WC predicts that MnNiSn in F$\bar{4}$3m has a volume of 16 Å³/atom.
r2SCAN+D3(BJ) predicts that Sn$_{4}$Ta$_{4}$TeSe$_{3}$ in I4mm (-2% biaxial strain in the (001) plane) has a volume of 22 Å³/atom.
PBEsol gives Fe6BSi2 in P-62m (+1.5% biaxial strain in the (0001) plane) a volume of 10 Å³/atom.
Experiment gives unstrained GdVO4 (I41/amd) a volume of 13.86 Å³/atom (293 K, diffraction). PBEsol gives zircon gadolinium vanadate (-1.6% uniaxial strain along [001]) a volume of 13 Å³/atom.
HSE06 predicts that Ag$_{3}$Ga$_{2}$AlSeS$_{5}$ in P1 has a volume of 22 Å³/atom.
PET-OMAD-S (machine-learned potential) predicts that Y$_{6}$ScInN$_{8}$ in P2/m has a volume of 14 Å³/atom.
SevenNet-0 (machine-learned potential) gives YAu$_{3}$B$_{2}$ in P6/mmm a volume of 16 Å³/atom.
In experiments on SrRuO3 (Pnma) at ambient pressure, the volume is 12.08 Å³/atom (diffraction). MACE-MPA-0 (machine-learned potential) gives SRO in P6$_{3}$mc (at 15 GPa) (remark: doubtful) a volume of 12 Å³/atom.
HSE06+D3(BJ) predicts that C$_{2}$CuN$_{2}$Se$_{2}$ in C2/m has a volume of 18 Å³/atom.
PBEsol predicts that InAl$_{2}$GaSb$_{3}$As in Pm has a volume of 29 Å³/atom.
PBEsol gives Co$_{3}$Cu in P$\bar{6}$m2 a volume of 11 Å³/atom.
In the lab, C4H12Br6O4Ta2 (P-1) shows a volume of 14.38 Å³/atom (100 K, diffraction). SevenNet-l3i5+D3(BJ) (machine-learned potential) gives C$_{4}$H$_{12}$Br$_{6}$O$_{4}$Ta$_{2}$ in P$\bar{1}$ (remark: doubtful: it relaxed to a cell whose proportions differ from the given one's by over 8%) a volume of 15 Å³/atom.
r²SCAN gives Sc$_{3}$Se$_{2}$S in Immm a volume of 20 Å³/atom.
HSEsol predicts that WRh in Pmma has a volume of 14 Å³/atom.
PBEsol predicts that Au$_{2}$PBi in I$\bar{4}$2d has a volume of 23 Å³/atom.
PET-MAD-S 1.6+D3(BJ) (machine-learned potential) gives InGa$_{2}$Al$_{3}$P$_{6}$ in R3 a volume of 21 Å³/atom.